First-principles data

| crystal | space group | system | expt. | theory | incompressibility [GPa] |
|---|---|---|---|---|---|
| imiterite (Ag2HgS2) | P21/c | - | - | r2SCAN meta-GGA | 61 |
| YGeNbO6 | P312 | - | - | r2SCAN meta-GGA | 170 |
| SnSb2Te4 | R-3m | - | bulk modulus = 31.6 GPa (300 K, high-pressure powder XRD) | r²SCAN+rVV10 | 33 |
| Rb2Tl8S5 | I422 | - | - | r²SCAN+rVV10 | 22 |
| TiNi2Be | Fm-3m | - | - | r2SCAN meta-GGA | 184 |
| LuCdAl | P-6m2 | - | - | r2SCAN meta-GGA | 73 |
| TiNb3Re4C2 | P4mm | nonmagnetic calculation | - | r2SCAN meta-GGA | 289 |
| LuTaO4 (lutetium orthotantalate) | P2/c | - | - | r2SCAN meta-GGA | 171 |
| KNi2AlO6 | C2/m | - | - | r²SCAN+rVV10 | 78 |
| TbWB4 | Cmmm | - | - | GGA-PBE | 223 |
| ZrP2 (zirconium diphosphide) | Pnma | - | - | r2SCAN meta-GGA | 131 |
| CsAgS3 | C2/c | - | - | r²SCAN+rVV10 | 22 |
| Ag2HgSiTe4 | Pmn21 | - | - | r²SCAN+rVV10 | 46 |
| YCo2Ge2 | I4/mmm | - | - | r2SCAN meta-GGA | 140 |
| rocksalt lanthanum mononitride | Fm-3m | - | bulk modulus = 135.5 GPa (powder, high-pressure XRD) | r2SCAN meta-GGA | 132 |
| OsBeSi | Fdd2 | - | - | r2SCAN meta-GGA | 256 |
| MgAu2Pb | P63/mmc | - | - | r2SCAN meta-GGA | 76 |
| Ruddlesden–Popper K2La2Ti3O10 | - | - | - | r2SCAN meta-GGA | 117 |
| ScNiAl | Cmcm | - | - | GGA-PBE | 113 |
| Mo2FeB2 (molybdenum iron boride) | Immm | - | - | r2SCAN meta-GGA | 286 |
| CoSiP | Pmn21 | no spin | - | r2SCAN meta-GGA | 171 |
| Ca2Yb2Sb2O | I4/mmm | - | - | r²SCAN+rVV10 | 59 |
| ScGeTe | P4/nmm | nonmagnetic calculation | - | r2SCAN meta-GGA | 65 |
| Y2ScC4S | Immm | - | - | r2SCAN meta-GGA | 114 |
| Y3Zn | Pm-3m | - | - | r2SCAN meta-GGA | 45 |
| GdMgAu | P-62m | - | - | r²SCAN+rVV10 | 76 |
| SrGdAu2Sb2 | P63/mmc | - | - | r²SCAN+rVV10 | 68 |
| SiO2 (silicon(IV) oxide) | R-3 | - | SiO2 (rutile type, P42/mnm): bulk modulus = 313 GPa (single crystal, single-crystal XRD compression) | r2SCAN meta-GGA | 12 |
| BeZrF6 | Fm-3m | - | - | GGA-PBE | 99 |
| LiTiCu4 | F-43m | - | - | r2SCAN meta-GGA | 121 |
| NiTiCl6 | R-3 | - | - | r²SCAN+U | 35 |
| HfNi3Au2 | Cmc21 | - | - | r2SCAN meta-GGA | 195 |